DFT results

Q: What does MACE-MPA-0 (machine-learned potential) give for ordered NiPdGe0.5Si0.5 in P4mm (1:1 superlattice)?
A: The mean atomic volume is 14.7 A^3/atom.

Task: estimate the PET-MAD-S 1.6 (machine-learned potential) result for ordered Al0.5Ga0.5 in C2/m (2:2 superlattice) (remark: doubtful: it relaxed to a cell whose proportions differ from the given one's by over 8%).
Answer: mean atomic volume 17.4 A^3/atom

Task: estimate the r²SCAN result for Ba3GeO in Pm-3m.
Answer: mean atomic volume 31.0 A^3/atom

Q: What does rVV10 give for ordered Ta0.5Nb0.5S2 in P-3m1 (2:2 superlattice)?
A: The mean atomic volume is 19.8 A^3/atom.

In experiments on TiSi2 (Fddd), the volume is 14.14 Å³/atom (diffraction).
Q: What does HSE06 give for C54 titanium disilicide in Fddd?
A: The mean atomic volume is 13.9 A^3/atom.

Experimentally, NbSe2 (R3m) has a volume of 21.62 Å³/atom (diffraction).
Task: estimate the LDA result for 3R-niobium diselenide.
Answer: mean atomic volume 20.4 A^3/atom

Task: estimate the GGA-PBEsol result for RuSi2 in P4/mmm.
Answer: mean atomic volume 14.2 A^3/atom

Task: estimate the GGA-PBEsol result for MnFeNi4GaSi in P4/mmm (1:1 superlattice).
Answer: mean atomic volume 11.2 A^3/atom

As measured, PbTe (Fm-3m) has a volume of 29.18 Å³/atom (diffraction).
Task: estimate the LDA result for rock-salt lead(II) telluride.
Answer: mean atomic volume 32.3 A^3/atom

Experimentally, Ta3Au (Pm-3n) has a volume of 17.78 Å³/atom (diffraction).
Task: estimate the PET-OMAD-S (machine-learned potential) result for A15 Ta3Au.
Answer: mean atomic volume 17.3 A^3/atom

Q: What does r²SCAN give for ordered Zr0.5Ti0.5Pd2 in Cmmm?
A: The mean atomic volume is 16.3 A^3/atom.

Measurements on CdSe (P63mc) find a volume of 28.05 Å³/atom (diffraction).
Q: What does SCAN give for zinc-blende CdSe in F-43m?
A: The mean atomic volume is 28.7 A^3/atom.

Measurements on ZnSe (F-43m) find a volume of 22.55 Å³/atom (diffraction).
Q: What does SevenNet-0 (machine-learned potential) give for 4H-zinc(II) selenide?
A: The mean atomic volume is 23.7 A^3/atom.

Task: estimate the HISS result for La2VWN4 in Pmmm (3:3 superlattice).
Answer: mean atomic volume 13.9 A^3/atom

Task: estimate the SOGGA result for Zn2CrWN4 in P3m1 (1:1 superlattice).
Answer: mean atomic volume 9.8 A^3/atom

Q: What does MACE-MPA-0 (machine-learned potential) give for NaLiCa2Cl6 in R3 (2 + 2 superlattice)?
A: The mean atomic volume is 25.8 A^3/atom.